Simulation summary

[SevenNet-0 (machine-learned potential)] ScTe2Y (R-3m, rhombohedral) (remark: without LO-TO splitting): top optical phonon = 201 cm⁻¹
[r2SCAN meta-GGA] ordered In0.25Ga0.75P (P3m1, trigonal): density = 4.314 g/cm³, mean distance to the nearest neighbour = 2.390 Å, lattice constant a = 3.917 Å, lattice constant c = 25.95 Å, mean distance from the P site to its 4 nearest neighbours = 2.412 Å
[PBE+D3(BJ)] Cd2PbSe3 (I-4m2): volume = 33 Å³ per atom
[GGA-PBE] ordered Ta1.5Nb1.5RuC2 (P-3m1, trigonal), -1% [1-100] uniaxial strain: lattice constant a = 3.105 Å, lattice constant c = 18.64 Å, density = 11.36 g/cm³, mean distance to the nearest neighbour = 2.273 Å, shortest distance from Ru to its first shell of neighbours = 2.748 Å, longest distance from Ru to its first shell of neighbours = 3.134 Å
[r2SCAN meta-GGA] natrite (disodium carbonate), -1.5% (001) biaxial strain (remark: without LO-TO splitting): top optical phonon = 1469 cm⁻¹ [experiment: Na2CO3 (C2/m): highest zone-centre phonon 1425 cm⁻¹ (film, 80 K, infrared absorption)]
[GGA-PBE] Na2OSe (P31m, trigonal): mean electron mass = 0.42 electron masses
[GGA-PBEsol] 4H-metallic silver (P6_3/mmc, hexagonal): elastic constant C13 = 83.92 GPa, elastic constant C33 = 192.9 GPa, elastic constant C44 = 31.78 GPa, Poisson's ratio (Hill average) = 0.367, longitudinal speed of sound in a polycrystal = 3.898 km/s, transverse speed of sound in a polycrystal = 1.786 km/s [experiment: Ag (Fm-3m): transverse speed of sound 1.656 km/s (298 K, quasi-isotropic); Ag (fcc, Fm-3m): Poisson's ratio 0.37 (annealed), longitudinal speed of sound 3636 m/s]
[GGA-PBE] As2BIn (P-4m2, tetragonal), +4.5% (001) biaxial strain, out-of-plane dimension fixed: mean distance to the nearest neighbour = 2.375 Å, shortest distance from In to its first shell of neighbours = 2.661 Å, longest distance from In to its first shell of neighbours = 2.661 Å
[r2SCAN meta-GGA] AuPt (P-6m2, hexagonal), +1% axial strain along [0001] at fixed cross-section: density of states within about 0.2 eV of the Fermi level = 0.463 states/eV per atom, mean Fermi velocity = 8.041 10⁵ m/s, energy relative to the unstrained cell = 1.401 meV/atom, uniaxial stress, positive in tension = 2.487 GPa
[PBE+U] F7HfV (P2_1, monoclinic): net moment = 0.2 μB per atom
[SevenNet-0 (machine-learned potential)] Hf2ZrTiO8 (P1): volume = 12 Å³ per atom
[PET-MAD-S 1.6 (machine-learned potential)] Sr2Y2CP2 (P-6m2), +3% uniaxial strain along [1-100], other dimensions held: energy relative to the unstrained cell = 7.424 meV/atom, uniaxial stress, positive in tension = 2.875 GPa
[GGA-PBE] Se2TaTe2Zr (P2/m, monoclinic): volume = 29 Å³ per atom
[AM05] CsCl-type lithium auride: volume = 15 Å³ per atom
[GFN1-xTB (tight binding)] AlGaInP3 (P3m1, trigonal), +1% (0001) biaxial strain: volume = 23 Å³ per atom
[PET-OMat-S (machine-learned potential)] NiCo2As2Cl2 (Cm), +0.75% shear strain between [010] and [001]: energy relative to the unstrained cell = 0.078 meV/atom, shear stress = 0.170 GPa
[DFT-LDA] Ta5P6 (P63/mcm), +3% uniaxial strain along [11-20]: density of states within about 0.4 eV of the Fermi level = 0.429 states/eV per atom
[GGA-PBEsol] TiNiSi2 (P4/mmm), +1.5% biaxial strain in the (110) plane, other dimensions held: mean distance to the nearest neighbour = 2.600 Å, shortest distance from Si to its first shell of neighbours = 2.600 Å, longest distance from Si to its first shell of neighbours = 2.706 Å
[DFT-LDA] ordered InSe0.25S0.75 (P3m1, trigonal): mean electron mass = 0.11 electron masses
[PET-OMat-S (machine-learned potential)] MoAu7 (Fm-3m): energy of formation = 0.2 eV per atom
[SevenNet-l3i5 (machine-learned potential)] ordered Ga0.5Al0.5N (P3m1, trigonal): elastic constant C44 = 91.44 GPa, Poisson's ratio (Hill average) = 0.261, Vickers hardness (empirical estimate) = 15.60 GPa, longitudinal speed of sound in a polycrystal = 8.297 km/s, transverse speed of sound in a polycrystal = 4.720 km/s, elastic Debye temperature = 698.9 K
[GGA-PBEsol] CoRh (R-3m, rhombohedral): volume = 12 Å³ per atom
[SevenNet-0+D3(BJ) (machine-learned potential)] Cu2InAlO4 (P2/m), +1.5% uniaxial strain along [010]: energy relative to the unstrained cell = 1.187 meV/atom, uniaxial stress, positive in tension = 2.090 GPa
[GGA-PBEsol] AsCuF3Li4 (P6/mmm, hexagonal): lattice constant a = 5.163 Å, lattice constant c = 4.922 Å, density = 3.263 g/cm³, mean distance to the nearest neighbour = 1.987 Å, shortest distance from Li to its first shell of neighbours = 1.852 Å, longest distance from Li to its first shell of neighbours = 1.852 Å